DFT results

trigonal AlCuO2 in P3m1 by MACE-MPA-0 (machine-learned potential) (remark: without LO-TO splitting) -> highest-frequency Γ mode without LO–TO splitting 786 cm-1 [experimental value: AlCuO2 (delafossite, R-3m): highest zone-centre phonon 767 cm⁻¹ (powder, Raman spectroscopy)]
orthorhombic PbSn2Si5 in Cmm2 by GFN1-xTB (tight binding) (remark: without LO-TO splitting) -> highest-frequency Γ mode without LO–TO splitting 438 cm-1
hexagonal W2TaCN2 in P-6m2 by DFT-PBEsol (remark: without LO-TO splitting) -> highest-frequency Γ mode without LO–TO splitting 702 cm-1
rhombohedral ordered HfS1.75Te0.25 in R3m by MACE-MPA-0 (machine-learned potential) (remark: without LO-TO splitting) -> highest-frequency Γ mode without LO–TO splitting 318 cm-1
In4GaP5 in R3m by DFT-PBEsol (remark: without LO-TO splitting) -> highest-frequency Γ mode without LO–TO splitting 357 cm-1
rhombohedral BAlAsSb in R3m by DFT-PBEsol (remark: without LO-TO splitting) -> highest-frequency Γ mode without LO–TO splitting 601 cm-1
Fe8Co7Ni in P4/mmm by MEAM (force field) (remark: without LO-TO splitting) -> highest-frequency Γ mode without LO–TO splitting 286 cm-1
tetragonal Li2SbNbO6 in P4/m by SevenNet-l3i5 (machine-learned potential) (remark: without LO-TO splitting) -> highest-frequency Γ mode without LO–TO splitting 812 cm-1
Ge5Si in Imm2, -0.5% biaxial strain in the (001) plane by Tersoff (force field) (remark: without LO-TO splitting) -> highest-frequency Γ mode without LO–TO splitting 429 cm-1
δ-TiN, -3% biaxial strain in the (001) plane by GFN1-xTB (tight binding) (remark: without LO-TO splitting) -> highest-frequency Γ mode without LO–TO splitting 367 cm-1
tetragonal Al3PAs2 in I-4m2, -1.5% uniaxial strain along [100] by DFT-PBE (remark: without LO-TO splitting) -> highest-frequency Γ mode without LO–TO splitting 422 cm-1
NaVOH3 in P-1 by PET-OMat-S (machine-learned potential) (remark: not the ground state; without LO-TO splitting) -> highest-frequency Γ mode without LO–TO splitting 1649 cm-1
cubic HfPbO3 in Pm-3m by DFT-PBEsol (remark: without LO-TO splitting) -> highest-frequency Γ mode without LO–TO splitting 580 cm-1
Hf2TiVO8 in Pm by PET-OMat-S (machine-learned potential) (remark: without LO-TO splitting) -> highest-frequency Γ mode without LO–TO splitting 976 cm-1
B32 AlLi by DFT-PBE (remark: without LO-TO splitting) -> highest-frequency Γ mode without LO–TO splitting 360 cm-1
SnSeTe, 2D sheet, +3.6% biaxial strain in its plane by DFT-PBEsol (remark: without LO-TO splitting) -> highest-frequency Γ mode without LO–TO splitting 208 cm-1
trigonal ZnBeS2 in P3m1 by r2SCAN+D3(BJ) (remark: without LO-TO splitting) -> highest-frequency Γ mode without LO–TO splitting 573 cm-1
KLiTe in P4/nmm, +1.5% biaxial strain in the (001) plane by DFT-PBEsol (remark: without LO-TO splitting) -> highest-frequency Γ mode without LO–TO splitting 326 cm-1
ε-CoSi, +2% uniaxial strain along [001] by GFN1-xTB (tight binding) (remark: without LO-TO splitting) -> highest-frequency Γ mode without LO–TO splitting 410 cm-1 [experimental value: unstrained CoSi (B20 cubic, P213): highest zone-centre phonon 423.4 cm⁻¹ (single crystal, 40 K, inelastic neutron scattering)]
trigonal SnRb2F6 in P-3m1 by DFT-PBE (remark: without LO-TO splitting) -> highest-frequency Γ mode without LO–TO splitting 523 cm-1
CuPt-ordered In0.5Ga0.5Sb, -1.5% biaxial strain in the (0001) plane by DFT-PBEsol (remark: without LO-TO splitting) -> highest-frequency Γ mode without LO–TO splitting 208 cm-1
Zn2SSe in R-3m by MACE-MPA-0 (machine-learned potential) (remark: without LO-TO splitting) -> highest-frequency Γ mode without LO–TO splitting 224 cm-1
NdTe in Fm-3m by DFT-r2SCAN (remark: without LO-TO splitting) -> highest-frequency Γ mode without LO–TO splitting 141 cm-1
trigonal ordered Cd0.5Zn0.5Te in P3m1, at 3 GPa by DFT-PBEsol (remark: without LO-TO splitting) -> highest-frequency Γ mode without LO–TO splitting 192 cm-1
WS2, 2D sheet, +1% biaxial strain in its plane by DFT-PBE (remark: without LO-TO splitting) -> highest-frequency Γ mode without LO–TO splitting 421 cm-1
Zr2HfN3 in Immm by PET-OMat-S (machine-learned potential) (remark: without LO-TO splitting) -> highest-frequency Γ mode without LO–TO splitting 487 cm-1
antifluorite Mg2Ge in Fm-3m by DFT-r2SCAN (remark: without LO-TO splitting) -> highest-frequency Γ mode without LO–TO splitting 264 cm-1
monoclinic TaAlSr2S6 in C2/m by MACE-MPA-0 (machine-learned potential) (remark: without LO-TO splitting) -> highest-frequency Γ mode without LO–TO splitting 399 cm-1
tetragonal TlLuTe2 in I4/mcm by PET-MAD-S 1.6 (machine-learned potential) (remark: without LO-TO splitting) -> highest-frequency Γ mode without LO–TO splitting 161 cm-1
tetragonal SiZrO4 in I-4m2, -3.6% biaxial strain in the (001) plane, other dimensions held by SevenNet-l3i5 (machine-learned potential) (remark: without LO-TO splitting) -> highest-frequency Γ mode without LO–TO splitting 849 cm-1 [experimental value: unstrained SiZrO4 (zircon, tetragonal, I41/amd): highest zone-centre phonon 1008 cm⁻¹ (Raman spectroscopy)]
rhombohedral ordered Ge0.25Si0.75 in R3m, +1.2% biaxial strain in the (0001) plane by GFN1-xTB (tight binding) (remark: without LO-TO splitting) -> highest-frequency Γ mode without LO–TO splitting 423 cm-1 [experimental value: Ge0.25Si0.75 (diamond-type random alloy, Fd-3m): highest zone-centre phonon 502 cm⁻¹ (film, 300 K, Raman scattering)]
chalcopyrite AlAgSe2 in I-42d, -4.5% biaxial strain in the (100) plane, other dimensions held by PET-OMAD-S+D3(BJ) (machine-learned potential) (remark: without LO-TO splitting) -> highest-frequency Γ mode without LO–TO splitting 414 cm-1